First-principles data

At the PBEsol level, AgRbC2 in P4_2/mmc shows an extinction coefficient at 193 nm of 0.614, a ⟨ε∞⟩ of 3.416, a zero-frequency electronic refractive index (directional average) of 1.848 and a double refraction (ne − no) of -0.212.
At the HSE06 level, Zn3Rh4Sb in I4/mmm (remark: doubtful: it includes the strain energy of another functional's geometry) shows a formation energy of -0.68 eV atom⁻¹.
At the r2SCAN level, Ag8Li in P-3m1 (-2.25% uniaxial strain along [0001], other dimensions held) shows an average nearest-neighbor distance of 2.808 Å, a shortest Ag–neighbor distance in the first coordination shell of 2.712 Å and a longest center-to-vertex distance in the Ag coordination polyhedron of 2.906 Å.
According to rev-vdW-DF2, VHf2Se4Te2 in C2/m (at 1.5 GPa) has a volume of 24.0 Å3/atom.
At the r2SCAN+SOC level, Zn5Zr4Hf in P4/mmm (+1.6% strain applied along the [100] axis) shows an average DOS within approximately ±0.2 eV of the Fermi level of 0.254 states/eV per atom.
At the WC level, La5As4Bi in I4/mmm (remark: doubtful: it includes the strain energy of another functional's geometry) shows a formation energy of -1.42 eV atom⁻¹.
According to GW (G0W0@PBEsol), Tl5Br4I in C2/m (biaxially strained by +1.5% in the (001) plane) has a computed band gap of 2.97 eV.
According to r2SCAN+D3(BJ), Ag2BiSbS2Cl4 in Amm2 has a volume of 23.5 Å3/atom.
At the vdW-DF-cx level, Cu2Ge2SSe3 in Cmmm shows an average DOS within approximately ±0.2 eV of the Fermi level of 0.503 states/eV per atom.
According to PBEsol, PdNbSi in Pnma (biaxially strained by -1% in the (001) plane) has a computed band gap of 0.00 eV.
According to rev-vdW-DF2, WTaS4 in P-6m2 has an average DOS within approximately ±0.2 eV of the Fermi level of 0.410 states/eV per atom, a G_VRH of 37.34 GPa, an E_VRH of 93.52 GPa, a stiffness matrix element C11 of 225.9 GPa, a stiffness matrix element C12 of 64.61 GPa and a stiffness matrix element C13 of 10.66 GPa.
At the PBEsol level, NbY6S12 in R-3 shows a volume of 22.5 Å3/atom.
At the PBEsol+DMFT level, Al5W2Ti in P4/mmm shows a largest paramagnetic-state d-shell local moment at long times of 0.156 Bohr magnetons, a maximum instantaneous local moment of a d shell of 1.579 Bohr magnetons and a quasiparticle mass enhancement of 1.058.
According to MS-PBEl, GaCuAu4 in Cmmm has a volume of 15.8 Å3/atom.
At the r2SCAN+rVV10 level, SnClI in Pnma (remark: doubtful) shows a hole effective mass (harmonic mean over directions) of 0.644 m0.
According to vdW-DF-C09, beta-V2O5 in P21/m (-1% biaxial strain in the (001) plane) has a computed minimum vertical band gap of 1.760 eV. Experiment gives unstrained V2O5 (Pmmn) a smallest direct gap of 2.3 eV (powder, diffuse reflectance).